First-principles data

compound & space group & case & method & remark & result & experiment \\
\hline
Mg4ZnO5 & I4/mmm & - & DFT (LDA) & - & m$_{h}$* (harmonic average over directions) 0.798 m_0 & - \\
ZrTaCSi & R3m & - & DFT (r2SCAN) & - & D(E) averaged from about 0.2 eV below to about 0.2 eV above E$_{F}$ 0.647 states/eV per atom; avg. Fermi velocity v$_{F}$ 4.013 10⁵ m/s & - \\
ordered GaTe$_{0.75}$S$_{0.25}$ & P3m1 & under biaxial strain of -3% in the (0001) plane & PET-OMat-S+D3(BJ) (machine-learned potential) & - & strain energy 15.42 meV/atom; mean in-plane stress σ$_{∥}$ (positive = tensile) -3.127 GPa & - \\
TiTa$_{2}$C$_{3}$ & P$\bar{3}$m1 & in the HfTa$_{2}$C$_{3}$ lattice & LAK & - & D(E) averaged from about 0.2 eV below to about 0.2 eV above E$_{F}$ 0.309 states/eV per atom & - \\
Hg3S2Se & P3m1 & - & DFT (PBEsol) & doubtful & second-order elastic constant C$_{44}$ 12.93 GPa; ν$_{VRH}$ 0.385; polycrystalline longitudinal sound velocity 3.126 km/s; polycrystalline transverse sound velocity 1.351 km/s; Debye temperature derived from elastic moduli 152.1 K & - \\
SnHfPb$_2$Te$_6$ & P-3m1, trigonal & at 3 GPa & DFT (PBE) & - & D(E) averaged from about 0.2 eV below to about 0.2 eV above E$_{F}$ 0.572 states/eV per atom & - \\
MgB$_{2}$Br$_{8}$ & P$\bar{3}$m1 & 2 GPa & HSE06@PBE & - & calculated lowest direct bandgap 2.798 eV & - \\
BaCaSb4 & Pm & - & DFT (PBEsol) & - & D(E) averaged from about 0.2 eV below to about 0.2 eV above E$_{F}$ 0.275 states/eV per atom & - \\
CdZnSSe & P3m1 & - & DFT (PBE) & - & enthalpy of formation -0.65 eV per atom & - \\
BaSrIrO$_{4}$ & I4mm & under biaxial strain of -2% in the (001) plane & DFT (PBEsol) & - & D(E) averaged from about 0.2 eV below to about 0.2 eV above E$_{F}$ 0.502 states/eV per atom; strain energy 13.17 meV/atom; mean in-plane stress σ$_{∥}$ (positive = tensile) -7.589 GPa & - \\
cubic lanthanum oxide & Ia$\bar{3}$ & under biaxial strain of +2.4% in the (111) plane & DFT (r2SCAN) & - & lattice constant a 11.48 Å; crystal density 5.730 g/cm³; ⟨d$_{NN}$⟩ 2.419 Å; d$_{min}$(La–first shell) 2.399 Å; longest La–neighbour distance in the first coordination sphere 2.537 Å; strain component in the direction normal to (111) -2.217 % & unstrained La2O3 (body-centred cubic, Ia-3): a = 11.3 Å; unstrained La2O3 (cubic, Ia-3): density = 5.898 g/cm³ \\
BaCu$_{2}$S$_{2}$ & I4/mmm & ε_[100] = -2%, uniaxial & PBE+D3 & - & minimum optical phonon frequency ω$_{min}$ at the Γ point (imaginary modes negative) 71.97 cm^-1 & - \\
Pb$_{3}$SiO & Pm$\bar{3}$m & - & DFT (LDA) & - & calculated E$_{g}$ 0.00 eV & - \\
MnCoPd3Cu3 & Pmm2 & - & DFT (PBEsol) & - & D(E) averaged from about 0.2 eV below to about 0.2 eV above E$_{F}$ 1.104 states/eV per atom; spin polarization near the Fermi level -69.91 %; maximum site-projected spin moment 3.872 μ_B & - \\
α-quartz silica & P3$_{1}$21 & - & non-SCC DFTB (tight binding) & - & mean atomic volume 12.3 Å³/atom & volume = 12.55 Å³/atom (diffraction) \\
Tb$_{2}$NiGa$_{12}$ & P4/nbm & - & DFT (PBE) & - & lattice constant a 6.012 Å; c-axis lattice parameter 15.42 Å & - \\